First-principles data

crystal	symmetry	system	functional	remark	result	expt.
NbMoS4	P-6m2	+1.5% uniaxial strain along [11-20]	GFN1-xTB (tight binding)	-	electronic density of states near the Fermi level (within about 0.2 eV) 0.750 states/eV per atom; E_strained − E_unstrained 1.437 meV atom⁻¹; axial stress under uniaxial loading (tensile positive) 1.664 GPa	-
CoVZrSi₂	I-4m2	-	DFT-PBEsol	-	electronic density of states near the Fermi level (within about 0.2 eV) 0.726 states/eV per atom; spin polarization near the Fermi level 4.08 %; largest single-site spin moment (m_max) 0.876 μB	-
TaN (tantalum nitride)	P6₃mc	-	WC	-	electronic density of states near the Fermi level (within about 0.2 eV) 0.211 states/eV per atom; mean Fermi velocity ⟨v_F⟩ 3.258 10⁵ m/s	-
PbPt₆Sb	P4/mmm	+1.5% axial strain in the [110] direction	DFT-PBEsol	-	electronic density of states near the Fermi level (within about 0.2 eV) 0.581 states/eV per atom	-
AuYOTe	P3m1	-	LAK	-	electronic density of states near the Fermi level (within about 0.2 eV) 0.271 states/eV per atom; mean Fermi velocity ⟨v_F⟩ 3.076 10⁵ m/s	-
Mo₃W₅	P2	under 4 GPa	rSCAN	-	electronic density of states near the Fermi level (within about 0.2 eV) 0.457 states/eV per atom	-
AlB2-type hafnium diboride	P6/mmm	+0.8% axial strain in the [0001] direction	DFT-PBEsol	-	electronic density of states near the Fermi level (within about 0.2 eV) 0.099 states/eV per atom; E_strained − E_unstrained 0.724 meV atom⁻¹; axial stress under uniaxial loading (tensile positive) 3.230 GPa	-
CoMnS₂	R-3m	-1% axial strain in the [0001] direction	DFT-PBEsol	-	electronic density of states near the Fermi level (within about 0.2 eV) 0.719 states/eV per atom; mean Fermi velocity ⟨v_F⟩ 3.207 10⁵ m/s; spin polarization near the Fermi level -44.54 %; largest single-site spin moment (m_max) 3.747 μB; E_strained − E_unstrained 0.480 meV atom⁻¹; axial stress under uniaxial loading (tensile positive) -1.030 GPa	-
Zr₂HfN₃	P-3m1	-	DFT-r2SCAN	-	electronic density of states near the Fermi level (within about 0.2 eV) 0.288 states/eV per atom	-
rock-salt TaC	Fm-3m	-	revPBE	-	electronic density of states near the Fermi level (within about 0.2 eV) 0.322 states/eV per atom; mean Fermi velocity ⟨v_F⟩ 9.470 10⁵ m/s	-
VCoO₄	Cmmm	-	DFT-PBEsol	-	electronic density of states near the Fermi level (within about 0.2 eV) 0.477 states/eV per atom	-
Pb₂Nb	P6₂22	-	DFT-r2SCAN	-	electronic density of states near the Fermi level (within about 0.2 eV) 0.564 states/eV per atom; G_Hill 49.99 GPa; isotropic Young's modulus in the Voigt–Reuss–Hill (VRH) scheme 127.4 GPa; C11 148.9 GPa; C12 52.64 GPa; C13 58.47 GPa	-
Ga₂La	P6/mmm	-	PW91	-	electronic density of states near the Fermi level (within about 0.2 eV) 0.544 states/eV per atom; mean Fermi velocity ⟨v_F⟩ 4.641 10⁵ m/s	-
TmAu2In	Fm-3m	on the lattice of TmCu2In	DFT-r2SCAN	-	electronic density of states near the Fermi level (within about 0.2 eV) 2.263 states/eV per atom; mean Fermi velocity ⟨v_F⟩ 1.727 10⁵ m/s; spin polarization near the Fermi level -82.16 %; largest single-site spin moment (m_max) 1.617 μB	-
AlAg	P-6m2	+1.6% biaxial strain in (0001), no Poisson relaxation	revPBE+D3(BJ)+SOC	-	electronic density of states near the Fermi level (within about 0.2 eV) 0.247 states/eV per atom; mean Fermi velocity ⟨v_F⟩ 9.725 10⁵ m/s	-
As₂P₅I₃	Cm	-	r²SCAN+D4	doubtful	electronic density of states near the Fermi level (within about 0.2 eV) 0.260 states/eV per atom	-
CuO (cupric oxide)	P4₂/mmc	-	DFT-PBEsol	-	electronic density of states near the Fermi level (within about 0.2 eV) 0.546 states/eV per atom; mean Fermi velocity ⟨v_F⟩ 3.062 10⁵ m/s; G_Hill 23.17 GPa; isotropic Young's modulus in the Voigt–Reuss–Hill (VRH) scheme 66.38 GPa; C11 220.8 GPa; C12 87.06 GPa	CuO (C2/c): shear modulus 47 GPa (polycrystal, measured elastic data extrapolated to full density), Young's modulus 125 GPa (polycrystal, measured elastic data extrapolated to full density)
PbZnSe2	R-3m	-	DFT-r2SCAN	doubtful	electronic density of states near the Fermi level (within about 0.2 eV) 0.027 states/eV per atom	-
AlInSb₂	R-3m	-	DFT-PBE	-	electronic density of states near the Fermi level (within about 0.2 eV) 0.608 states/eV per atom; mean Fermi velocity ⟨v_F⟩ 7.553 10⁵ m/s	-
Al₂Ti₄CN	P-3m1	under biaxial strain of +0.75% in the (0001) plane	DFT-PBEsol	-	electronic density of states near the Fermi level (within about 0.2 eV) 0.436 states/eV per atom; E_strained − E_unstrained 1.416 meV atom⁻¹; average in-plane stress (tensile positive) 2.301 GPa	-
MgAg	Cmcm	-	TPSS	-	electronic density of states near the Fermi level (within about 0.2 eV) 0.302 states/eV per atom; mean Fermi velocity ⟨v_F⟩ 11.63 10⁵ m/s	-
NbGaCGe	R3m	at the lattice parameters of GaVCGe	DFT-PBE	-	electronic density of states near the Fermi level (within about 0.2 eV) 0.412 states/eV per atom; mean Fermi velocity ⟨v_F⟩ 6.547 10⁵ m/s	-
Be₅CdSb₄	P-42m	-	revTPSS	doubtful	electronic density of states near the Fermi level (within about 0.2 eV) 0.181 states/eV per atom	-
Sn₃CuO₄	P4mm	under 1 GPa	DFT (LDA)	-	electronic density of states near the Fermi level (within about 0.2 eV) 0.198 states/eV per atom	-